Computed values

NaBaSF [P4/nmm], +3.6% strain applied along the [001] axis; TM; volume: 22 Å³ per atom
HfZrO4 [I-4m2], -1.5% biaxial strain in the (001) plane; PBEsol; volume: 14 Å³ per atom
L12 ZrPt<sub>3</sub>; r²SCAN+rVV10; volume: 16 Å³ per atom; vs lab value: volume = 15.88 Å³/atom (diffraction)
indium gallium antimonide InGa<sub>4</sub>Sb<sub>5</sub> [R3m], (0001) in-plane biaxial strain of +1.2%; HSE06; volume: 31 Å³ per atom
chalcopyrite cadmium silicon arsenide [I-42d]; PET-OMAD-S (machine-learned potential); volume: 24 Å³ per atom
W2Mo4RuRh [Pmmm]; PBEsol; volume: 15 Å³ per atom
PtAlSi [F-43m]; r²SCAN+rVV10; volume: 16 Å³ per atom
intermetallic Y<sub>4</sub>PdZn [P4/mmm]; PBEsol; volume: 25 Å³ per atom
In<sub>3</sub>PAsSb [P3m1]; LDA; volume: 28 Å³ per atom
Sr<sub>3</sub>SSe<sub>2</sub> [P-3m1]; r2SCAN; volume: 30 Å³ per atom
HfTiSi<sub>2</sub>O<sub>8</sub> [I-4m2]; LDA; volume: 10 Å³ per atom
hafnium tantalum titanium nitride HfTaTi<sub>2</sub>N<sub>4</sub> [Pmmm]; PET-MAD-S 1.6 (machine-learned potential); volume: 10 Å³ per atom
WAlO4 [Cmmm]; PET-OMAD-S (machine-learned potential); volume: 10 Å³ per atom; vs lab value: WAlO4 (C2/m): volume = 9.78 Å³/atom (diffraction)
NaHI<sub>2</sub> [I4/mcm]; PBEsol; volume: 29 Å³ per atom
Co<sub>2</sub>SbAsS<sub>2</sub> [P2<sub>1</sub>], +2% strain applied along the [001] axis; HSE06; volume: 16 Å³ per atom
Ca<sub>2</sub>Ga<sub>2</sub>Al<sub>2</sub>Se<sub>3</sub>S<sub>5</sub> [P1]; PBEsol (remark: doubtful: this method may have relaxed the cell to another structure than the given one); volume: 23 Å³ per atom
MgHfN2 [R-3m], -1.5% uniaxial strain along [0001]; OFR2; volume: 11 Å³ per atom
AuGaSSe [R3m]; r²SCAN+D4; volume: 24 Å³ per atom
Na2Cu2SeTe [P-6m2]; WC; volume: 22 Å³ per atom
chalcopyrite zinc germanium arsenide [I-42d], (001) in-plane biaxial strain of +2.4%; r2SCAN; volume: 23 Å³ per atom; vs lab value: unstrained ZnGeAs2 (I-42d): volume = 22.40 Å³/atom (diffraction)
AgAlO2 [P63/mmc], -1.5% biaxial strain in the (11-20) plane; r²SCAN+D3(BJ); volume: 11 Å³ per atom; vs lab value: unstrained AgAlO2 (P63/mmc): volume = 11.09 Å³/atom (diffraction)
indium niobium vanadium oxide In<sub>2</sub>NbVO<sub>8</sub> [P2]; PBEsol; volume: 12 Å³ per atom
Al<sub>2</sub>B<sub>2</sub>NAs<sub>3</sub> [Cm]; PBEsol; volume: 15 Å³ per atom
Ba3SrNb2O9 [P-3m1], +3% uniaxial strain along [11-20]; r2SCAN; volume: 16 Å³ per atom; vs lab value: unstrained Ba3SrNb2O9 (P63/mmc): volume = 16.33 Å³/atom (diffraction)